First-principles data

1. Mo2S3Se (space group P3m1), +1.5% biaxial strain in the (0001) plane: LDA computed energy gap 0.48 eV; vs experiment: Mo2S3Se (alloy, P63/mmc): optical gap = 1.79 eV (1 layer, photoluminescence)
2. monoclinic FePdTe2Se2 (space group P2/m): PBEsol average volume per atom 20.9 Å³/atom
3. hexagonal NiAlCo2 (space group P-6m2): MACE-MPA-0 (machine-learned potential) C44 73.92 GPa, VRH Poisson's ratio 0.302, polycrystalline longitudinal sound velocity 6.212 km/s, polycrystalline shear wave velocity 3.311 km/s, Debye temperature from elastic wave velocities 486.4 K
4. rhombohedral Ni2Co3Si10 (space group R-3m), -1.5% equibiaxial strain in (11-20): LDA cell length c 45.30 Å, crystal density 5.221 g/cm3, mean NN distance 2.251 Å, distance from silicon to the closest atom in its first coordination shell 2.227 Å, distance from silicon to the furthest atom in its first coordination sphere 2.650 Å, out-of-plane strain ε⊥ for the (11-20) orientation 1.166 %
5. orthorhombic ZnCd2Te3 (space group Imm2): PBEsol Debye temperature from elastic wave velocities 177.7 K
6. monoclinic TiSiGe (space group C2/m), +2.4% equibiaxial strain in (001): PBEsol length of lattice vector a 14.07 Å, b-axis lattice constant 3.667 Å, cell length c 7.143 Å, crystal density 5.356 g/cm3, mean NN distance 2.528 Å, distance from titanium to the closest atom in its first coordination shell 2.600 Å
7. InSbS4 (space group Cmmm): PBEsol frequency of the lowest Γ-point optical mode (negative values denote imaginary frequencies) -89.79 1/cm
8. hexagonal calcium diiodide (CaI2) (space group P63mc): PBE+D3(BJ) frequency of the lowest Γ-point optical mode (negative values denote imaginary frequencies) 19.13 1/cm, average high-frequency dielectric constant 3.871, zero-frequency electronic refractive index (directional average) 1.968, optical birefringence (extraordinary minus ordinary) -0.069; vs experiment: CaI2 (P-3m1): refractive index = 1.8 (at 410 nm)
9. rhombohedral ordered ScCl1.5Br1.5 (space group R3): SevenNet-0+D3(BJ) (machine-learned potential) shear modulus (VRH average) 7.11 GPa, Hill-averaged Young's modulus 17.72 GPa, C11 34.17 GPa, C12 10.77 GPa, C13 1.72 GPa, C33 17.08 GPa
10. orthorhombic Sn2Cu3Ni3 (space group Amm2), +1.5% biaxial strain in (001), no Poisson relaxation: optB88-vdW density of states within about 0.2 eV of the Fermi energy 0.532 states/eV per atom
11. trigonal Fe2Pt (space group P-3m1): PBE crystal density 12.49 g/cm3, length of lattice vector a 2.760 Å, cell length c 6.182 Å, mean bond length between the Fe site and its 12 nearest neighbours 2.664 Å
12. LiMg6CrO8 (space group P4/mmm): PET-OMat-S+D3(BJ) (machine-learned potential) average volume per atom 9.2 Å³/atom
13. Co2Cu3Al2 (space group R3m), +1% biaxial strain in the (0001) plane: PBE magnetic moment 0.39 μB/atom
14. trigonal Ga3NPAs (space group P3m1), +1.2% equibiaxial strain in (11-20): PBE out-of-plane strain ε⊥ for the (11-20) orientation -0.944 %
15. orthorhombic lead(II) zirconate (PbZrO3) (space group Amm2), +1.6% equibiaxial strain in (010): r2SCAN length of lattice vector a 4.204 Å, b-axis lattice constant 5.825 Å, cell length c 6.119 Å, crystal density 7.679 g/cm3, mean NN distance 2.107 Å, distance from zirconium to the closest atom in its first coordination shell 2.019 Å; vs experiment: PbZrO3 (Amm2): a = 4.134, b = 5.89, c = 5.897 Å (diffraction, on the paper's own axes); unstrained PbZrO3 (Pbam): density = 8.3 g/cm³
16. SnSi2Ge3 (space group Imm2), +1% uniaxial strain along [001]: PBEsol (remark: without LO-TO splitting) highest-frequency Γ mode without LO–TO splitting 398 1/cm
17. trigonal Ti2Co3Si4 (space group P-3m1), with the lattice vectors of Co3V2Si4: PBE density of states within about 0.2 eV of the Fermi energy 0.671 states/eV per atom
18. trigonal PtK2C2 (space group P-3m1): HSE06@PBE computed minimum direct band gap 1.743 eV
19. Sc2GaN3 (space group P-6m2): MACE-MPA-0 (machine-learned potential) shear modulus (VRH average) 69.18 GPa, Hill-averaged Young's modulus 179.3 GPa, VRH Poisson's ratio 0.296, polycrystalline longitudinal sound velocity 7.392 km/s, polycrystalline shear wave velocity 3.980 km/s, Debye temperature from elastic wave velocities 565.8 K
20. monoclinic GaIn2BP4 (space group Pm): PBEsol enthalpy of formation -0.09 eV/atom
21. tetragonal Ti2SnBa3O9 (space group P4/mmm), at p = 15 GPa: r2SCAN computed energy gap 2.40 eV
22. HoAuSn (space group F-43m), +3% biaxial strain in the (001) plane: PBEsol average volume per atom 25.6 Å³/atom; vs experiment: unstrained HoAuSn (F-43m): volume = 24.22 Å³/atom (diffraction)
23. trigonal zinc germanium dinitride (ZnGeN2) (space group P3m1): PBE enthalpy of formation 0.04 eV/atom
24. orthorhombic RuWO4 (space group Cmmm), -1.5% equibiaxial strain in (100): PBE density of states within about 0.2 eV of the Fermi energy 0.473 states/eV per atom, strain-induced change in total energy 9.966 meV/atom, direction-averaged in-plane stress σip (positive for tension) -9.481 GPa